Formula & Space group & System & Method & Result & experiment \\
\hline
Cu$_2$Cr$_2$PAs & P4mm, tetragonal & shear strain of +3.6% between the [110] and [001] directions & PET-OMat-S (machine-learned potential) & energy relative to the unstrained cell 2.233 meV/atom; shear stress 1.484 GPa & - \\
SiO2 & P3121 & +3.6% biaxial strain in the (0001) plane & LDA & volume 13.2 Å³ per atom & unstrained SiO2 (P3221): volume 12.56 Å³/atom (diffraction) \\
Ta2SiN & P4/mmm & - & PET-OMat-S (machine-learned potential) & volume 14.0 Å³ per atom & - \\
fcc nickel & - & - & PBEsol & elastic constant C12 183.4 GPa; elastic constant C44 148.4 GPa; largest spin moment on one atom 0.658 μB; Poisson's ratio (Hill average) 0.296; longitudinal speed of sound in a polycrystal 6.284 km/s; transverse speed of sound in a polycrystal 3.382 km/s & C12 147.3 GPa (cubic, single crystal, 298 K), C44 124 GPa (fcc, single crystal), ordered moment 0.6 μB (for Ni, reduced to saturation at 0 K), Poisson's ratio 0.31 (fcc, 298 K), longitudinal speed of sound 6040 m/s (298 K), transverse speed of sound 2990 m/s (polycrystal, unmagnetized) \\